Computed values

| Compound | Space group | Case | Functional | Remark | Result | experiment |
|---|---|---|---|---|---|---|
| delafossite AgAlO2 | R-3m | -1.2% uniaxial strain along [0001] | PET-OMat-S (machine-learned potential) | - | energy relative to the unstrained structure 2.142 meV/atom; uniaxial tensile stress (negative in compression) -5.116 GPa | - |
| cubic gallium(III) antimonide | - | - | PBE+D3 | without LO-TO splitting | highest optical phonon frequency at Γ 214 cm⁻¹ | highest zone-centre phonon = 225.6 cm⁻¹ (zinc blende, Raman scattering) |
| monoclinic zirconium(IV) bromide (ZrBr4) | P2/c | - | rev-vdW-DF2 | - | heat of formation -1.68 eV atom⁻¹ | ZrBr4 (Pa-3): formation enthalpy = -760.7 kJ/mol (single crystal, 298.15 K, solution calorimetry) |
| orthorhombic Ta2V2BaO9 | Cmc2_1 | - | PBE+U | - | heat of formation -3.01 eV atom⁻¹ | - |
| monoclinic ordered Cd0.25Zn0.75S | Cm | at 12 GPa | DFT (PBE) | - | lowest zone-center optical phonon frequency (negative if imaginary) 24.28 cm⁻¹; ⟨ε_∞⟩ 5.931; mean long-wavelength refractive index 2.436 | - |
| WMoS4 | P-6m2 | - | optB88-vdW | - | mean atomic volume 18.5 Å^3/atom | - |
| tetragonal SiWO5 | I4mm | at 6 GPa | PBE+D3(BJ)+SOC | - | computed E_g (direct) 1.845 eV | - |
| tetragonal Fe2CuAuAs2 | P-4m2 | - | PET-OMat-S (machine-learned potential) | - | mean atomic volume 15.2 Å^3/atom | - |
| orthorhombic ordered AlP0.875As0.125 | Pmm2 | uniaxial strain ε = +2% along [010] | MACE-MPA-0 (machine-learned potential) | - | energy relative to the unstrained structure 3.057 meV/atom; uniaxial tensile stress (negative in compression) 2.304 GPa | - |
| hexagonal CoFe6Mo | P-6m2 | - | DFT (PBEsol) | - | density of states within about 0.2 eV of the Fermi energy 1.175 states/eV per atom | - |
| trigonal WTa4CN4 | P3m1 | - | PET-OMat-S (machine-learned potential) | - | elastic stiffness c44 166.9 GPa; isotropic Poisson ratio (VRH) 0.254; v_L (polycrystal) 6.331 km/s; v_t (polycrystal) 3.634 km/s; Debye characteristic temperature from elastic data 541.2 K | - |
| InSb | C2/m | - | DFT-LDA | - | density of states within about 0.2 eV of the Fermi energy 0.507 states/eV per atom; mean Fermi velocity ⟨v_F⟩ 11.65 10⁵ m/s | - |
| cubic VAlO3 | Pm-3m | - | PET-OMat-S (machine-learned potential) | - | v_L (polycrystal) 8.507 km/s; v_t (polycrystal) 4.577 km/s; Debye characteristic temperature from elastic data 714.5 K | - |
| trigonal ordered In0.5Ga0.5Sb | P3m1 | - | DFT (PBEsol) | doubtful: it includes the strain energy of another functional's geometry | heat of formation -0.06 eV atom⁻¹ | - |
| epsilon-FeSi-type nickel monosilicide | - | - | DFT (PBE) | - | a 4.519 Å; ρ 6.245 g cm⁻³; mean nearest-neighbour (NN) spacing 2.366 Å | NiSi (Pnma): density = 5.93 g/cm³ |
| monoclinic Pd3Pt2Mn5 | P2/m | (010) in-plane biaxial strain of +3.6% | r2SCAN meta-GGA | - | net magnetic moment μ 2.29 μB/atom | - |
| Ta2WSi6 | C222 | - | MACE-MPA-0 (machine-learned potential) | - | mean atomic volume 14.1 Å^3/atom | - |
| rhombohedral ordered CdSe0.5Te0.5 | R3m | (0001) in-plane biaxial strain of +2.4% | PW91 | - | computed E_g (direct) 0.225 eV | - |
| trigonal Co9WTaTi | P3m1 | - | PET-OMat-S (machine-learned potential) | - | shear modulus (VRH average) 121.4 GPa; E_Hill 307.2 GPa; elastic stiffness c11 412.6 GPa; elastic stiffness c12 137.8 GPa; elastic stiffness c13 105.8 GPa; elastic stiffness c33 439.6 GPa | - |
| rhombohedral NbSiC2 | R3m | sheared by +6.75% between the [1-100] and [11-20] axes | r2SCAN meta-GGA | - | density of states within about 0.2 eV of the Fermi energy 0.446 states/eV per atom; mean Fermi velocity ⟨v_F⟩ 3.421 10⁵ m/s | - |
| trigonal Y2LaN3 | P-3m1 | - | MACE-MPA-0 (machine-learned potential) | - | bulk modulus K 142 GPa | - |
| trigonal ZrSi7C8 | P3m1 | - | DFT-LDA | - | ρ 3.675 g cm⁻³; mean nearest-neighbour (NN) spacing 1.899 Å; a 3.109 Å; cell length c 20.72 Å; mean distance between the zirconium site and the 4 closest atoms 2.109 Å | - |
| Sr2ZrTiO6 | Pmm2 | - | DFT (PBE) | without LO-TO splitting | highest optical phonon frequency at Γ 736 cm⁻¹ | - |
| SnHfS3 | Pnma | -3% uniaxial strain along [010] | SevenNet-l3i5 (machine-learned potential) | - | energy relative to the unstrained structure 5.676 meV/atom; uniaxial tensile stress (negative in compression) -2.444 GPa | - |
| cubic PtMnSb | P-43m | - | PET-OMat-S (machine-learned potential) | - | heat of formation -0.19 eV atom⁻¹ | - |
| HfTi3Si3Ge | Pm | - | PET-OMAD-S (machine-learned potential) | - | heat of formation -0.81 eV atom⁻¹ | - |
| orthorhombic iron orthotantalate (FeTaO4) | F222 | - | PBE+U | - | maximum site-projected spin moment 4.160 μB | FeTaO4 (P42/mnm): ordered moment = 2.96 μB (for Fe, 77 K) |
| tetragonal VZnSrO4 | I4mm | - | DFT (PBEsol) | - | net magnetic moment μ 0.10 μB/atom | - |
| monoclinic AlSc2BN4 | Cm | - | r2SCAN meta-GGA | doubtful | m_h* (harmonic average over directions) 0.904 m_0 | - |
| TiVC2 | P4/mmm | - | DFT (PBE) | - | heat of formation -0.69 eV atom⁻¹ | - |
| GeSnO3 | Pm-3m | - | PW91 | without LO-TO splitting | highest optical phonon frequency at Γ 725 cm⁻¹ | - |
| rhombohedral silver aluminum ditelluride (AgAlTe2) | R-3m | - | DFT-LDA | - | density of states within about 0.2 eV of the Fermi energy 0.374 states/eV per atom; mean Fermi velocity ⟨v_F⟩ 5.258 10⁵ m/s | - |